First-principles data

We ran r2SCAN on MnAg3O3 [P42/mnm] and found that its net magnetization is 0.54 μ_B/atom.
We ran PBEsol on Ta4CN [P312] and found that its E_f is -0.85 eV per atom.
When indium orthovanadate (InVO4) [Cmcm] is calculated with PBE, the mean atomic volume is 14.1 Å^3/atom. Measurements on InVO4 (Cmcm) find a volume of 13.53 Å³/atom (diffraction).
We ran GW (G0W0@PBE) on sphalerite zinc telluride (+1% biaxial strain in the (001) plane, other dimensions held) and found that its theoretical minimum direct band gap is 1.814 eV. As measured, unstrained ZnTe (F-43m) has a band gap of 2.26 eV (298 K).
We ran PBE on Mg6CdZnO8 [C2/m] (+2.25% uniaxial strain along [100], other dimensions held) and found that its average nearest-neighbor distance ⟨dNN⟩ is 2.147 angstrom, its minimum first-shell coordination distance d_min of Zn is 2.210 angstrom and its maximum distance from Zn to its first-shell neighbors is 2.309 angstrom.
We ran SevenNet-0 (machine-learned potential) on Sn2ZrGeO8 [Cmm2] (remark: without LO-TO splitting) and found that its top zone-centre optical mode is 740 cm⁻¹.
We ran PET-MAD-S 1.6 (machine-learned potential) on Ti2WNbO8 [Cm] and found that its mean atomic volume is 12.4 Å^3/atom.
When BiPb2ScO6 [P4/mmm] is calculated with MACE-MPA-0+D3(BJ) (machine-learned potential), the mean atomic volume is 14.6 Å^3/atom.
We ran PET-OMAD-S (machine-learned potential) on Cs6OBr4 [R-3c] (+1.6% biaxial strain in the (0001) plane, other dimensions held) and found that its strain energy Es is 1.554 meV per atom and its average of the two in-plane principal stresses (tension taken as positive) is 0.356 GPa.
We ran PBE on Ni3Au [R-3m] and found that its net magnetization is 0.43 μ_B/atom. In experiments on Ni0.75Au0.25 (alloy, Fm-3m), the saturation moment per atom is 0.32 μB (quenched solid solution, from saturation magnetisation extrapolated to 0 K).
When O3-lithium nickel dioxide (+1.6% biaxial strain in the (0001) plane, other dimensions held) is calculated with PBEsol, the DOS within ~0.2 eV of EF is 0.583 states/eV per atom, the mean Fermi velocity ⟨vF⟩ is 1.597 10⁵ m/s, the spin polarization ratio near the Fermi energy is 99.84 %, the maximum local spin moment is 0.737 μ_B, the strain energy Es is 4.486 meV per atom and the average of the two in-plane principal stresses (tension taken as positive) is 5.885 GPa.
We ran LDA on Sn [Imma] (-1.5% biaxial strain in the (001) plane) and found that its mean atomic volume is 25.8 Å^3/atom. Experimentally, unstrained Sn (I41/amd) has a volume of 27.06 Å³/atom (298 K, diffraction).